First-principles data

compound  symmetry  system  functional  remark  result  expt.
SrScGeH  P-6m2  -  PBE  without LO-TO splitting  highest optical phonon frequency at Γ 646 cm-1  -
MnFe2Co  Imm2  -  optB88-vdW  -  DOS within ~0.2 eV of E_F 1.055 states/eV per atom; average Fermi velocity 2.627 10⁵ m/s; spin polarisation of the electronic states near the Fermi level 26.10 %; maximum site-projected spin moment 2.282 μ_B  -
rock-salt AgCl  Fm-3m  at 1 GPa  PET-OMat-S (machine-learned potential)  -  cell volume per atom 22 Å³ per atom  AgCl (Fm-3m) at ambient pressure: volume 21.33 Å³/atom (diffraction)
ZnNi2O4  Cmcm  -  PBEsol  not the ground state; doubtful  theoretical band gap 0.0 eV  -